Calculated properties

ZnV2O4 [I41/amd]
functional: BEEF-vdW
net magnetization: 0.00 Bohr magnetons per atom

Hf<sub>2</sub>V<sub>3</sub>Rh [R-3m, rhombohedral]
functional: r2SCAN+SOC
calculated E<sub>g</sub>: 0.00 eV

Cu<sub>3</sub>Ag<sub>3</sub>In<sub>2</sub> [R-3m, rhombohedral], (10-10) plane strained biaxially by -3%
functional: PBEsol
mean biaxial stress (tension positive): -5.071 GPa

PbSnO<sub>3</sub> [C2/m, monoclinic]
functional: revPBE0
calculated E<sub>g</sub>^dir: 3.901 eV
lab value: PbSnO3 (Fd-3m): band gap 2.8 eV (powder, UV-vis diffuse reflectance)

KRhSe2 [R-3m]
functional: MVS
calculated E<sub>g</sub>^dir: 1.287 eV

Ta<sub>3</sub>CoNi<sub>2</sub>Si<sub>3</sub> [P3m1, trigonal]
functional: SevenNet-0 (machine-learned potential)
V/N: 15.0 Å³/atom

Ni4AgSe8 [F-43m], +0.8% uniaxial strain along [111]
functional: HSE06
V/N: 20.2 Å³/atom

Mg2ZrRh4Ge [P4/mmm]
functional: HSE06
near-Fermi-level density of states (DOS, window half-width ≈ 0.2 eV): 0.180 states/eV per atom
Voigt–Reuss–Hill shear modulus: 77.84 GPa
Young's modulus (Voigt–Reuss–Hill average): 203.4 GPa
c<sub>11</sub>: 274.7 GPa
c<sub>12</sub>: 112.7 GPa
c<sub>13</sub>: 138.6 GPa

MgMn<sub>4</sub>S<sub>3</sub>Se<sub>2</sub> [R3m, rhombohedral], with the lattice vectors of MgCd<sub>4</sub>S<sub>3</sub>Se<sub>2</sub>
functional: MACE-MPA-0 (machine-learned potential)
bulk modulus B<sub>0</sub>: 35 GPa

MgPdAu6 [I4/mmm]
functional: r²SCAN
V/N: 17.1 Å³/atom

Cr<sub>3</sub>Cu<sub>7</sub> [C2/m, monoclinic]
functional: r²SCAN
remark: not the ground state
average nearest-neighbor distance at the 12-coordinate Cu site: 2.613 Å

Ba<sub>2</sub>ZnSeO<sub>6</sub> [Fm-3m, cubic], uniaxial strain ∥ [001]: +2.4%
functional: r²SCAN
remark: doubtful
uniaxial normal stress (compression negative): 1.567 GPa

BaAgCrTe<sub>3</sub> [P2<sub>1</sub>/m, monoclinic], ferromagnetically ordered
functional: r²SCAN
unit cell dimension a: 8.393 Å
b: 4.357 Å
c-axis length: 10.12 Å
mass density: 6.375 g cm⁻³
mean nearest-neighbor separation: 2.909 Å
conventional unit cell angle β: 106.9 degrees

ordered In<sub>0.625</sub>Ga<sub>0.375</sub>Te [P3m1, trigonal]
functional: r2SCAN+D3(BJ)
V/N: 33.9 Å³/atom

ordered Sc<sub>0.6</sub>In<sub>0.4</sub>N [Immm, orthorhombic]
functional: r²SCAN
directionally averaged hole effective mass (harmonic mean): 0.555 mₑ

PuZn<sub>2</sub> [Fd-3m, cubic]
functional: PBEsol
bulk modulus B<sub>0</sub>: 80 GPa

Cs2LiCrF6 [P-3m1]
functional: PBEsol
bulk modulus B<sub>0</sub>: 27 GPa

Ti<sub>7</sub>CoCu<sub>8</sub> [Pmm2, orthorhombic]
functional: EAM (force field)
remark: without LO-TO splitting
top zone-centre optical mode: 303 1/cm

YTiTaO<sub>6</sub> [P4<sub>2</sub>nm, tetragonal]
functional: r²SCAN
V/N: 12.2 Å³/atom

Cd<sub>4</sub>HgZnS<sub>6</sub> [P3m1, trigonal]
functional: PBEsol
Voigt–Reuss–Hill shear modulus: 18.32 GPa
Young's modulus (Voigt–Reuss–Hill average): 50.12 GPa
c<sub>11</sub>: 86.22 GPa
c<sub>12</sub>: 51.79 GPa
c<sub>13</sub>: 46.83 GPa

Ca2CdO3 [Immm]
functional: MACE-MPA-0 (machine-learned potential)
lowest optical phonon frequency at Γ (imaginary shown as negative): 114.6 1/cm

ordered Hf<sub>0.25</sub>Ti<sub>0.75</sub>O<sub>2</sub> [Cm, monoclinic], (100) plane strained biaxially by -1%
functional: PBE0
calculated E<sub>g</sub>: 4.57 eV

Al2TiO5 [Pnnm]
functional: HSE06
formation energy from the elements: -3.13 eV/atom
lab value: Al2TiO5 (Cmcm): formation enthalpy -2625.5 kJ/mol (298 K)

Sc<sub>2</sub>NbSbO<sub>8</sub> [Cmmm, orthorhombic], with the lattice vectors of Sc<sub>2</sub>BiSbO<sub>8</sub>
functional: r²SCAN
calculated E<sub>g</sub>^dir: 1.778 eV

CrMoN2 [P4/mmm], at 6 GPa
functional: LDA
near-Fermi-level density of states (DOS, window half-width ≈ 0.2 eV): 0.756 states/eV per atom
Fermi-surface average of v<sub>F</sub>: 3.815 10⁵ m/s
spin polarisation in the vicinity of the Fermi level: 11.62 %
largest single-site spin moment (m<sub>max</sub>): 1.872 μB

Nb<sub>2</sub>SnReSe<sub>8</sub> [Cm, monoclinic], uniaxial strain ∥ [010]: +1.5%
functional: r2SCAN+rVV10
unit cell dimension a: 12.98 Å
b: 3.496 Å
c-axis length: 12.28 Å
mass density: 6.785 g cm⁻³
mean nearest-neighbor separation: 2.579 Å
minimum distance from Se to its nearest neighbors: 2.501 Å

TiRhCoIn [I-4m2, tetragonal]
functional: LDA
near-Fermi-level density of states (DOS, window half-width ≈ 0.4 eV): 0.779 states/eV per atom
largest single-site spin moment (m<sub>max</sub>): 0.802 μB

Nb<sub>4</sub>Co<sub>3</sub> [P6/mmm, hexagonal]
functional: PET-OMat-S (machine-learned potential)
remark: without LO-TO splitting
top zone-centre optical mode: 363 1/cm

Tl<sub>3</sub>MnCl<sub>5</sub> [I4/mcm, tetragonal]
functional: HISS
remark: doubtful
conduction-band effective mass: 0.84 mₑ

NbZrSTe<sub>3</sub> [P3m1, trigonal]
functional: PBEsol
calculated E<sub>g</sub>: 0.00 eV

Bi<sub>4</sub>Se<sub>3</sub> [R-3m, rhombohedral]
functional: GFN1-xTB (tight binding)
V/N: 27.4 Å³/atom
lab value: volume 30.08 Å³/atom (diffraction)

ordered Bi<sub>2</sub>Se<sub>1.5</sub>Te<sub>1.5</sub> [R3m, rhombohedral], +2.4% strain along [11-20], no Poisson relaxation
functional: rev-vdW-DF2
energy difference ΔE with respect to the unstrained lattice: 4.051 meV/atom
uniaxial normal stress (compression negative): 1.686 GPa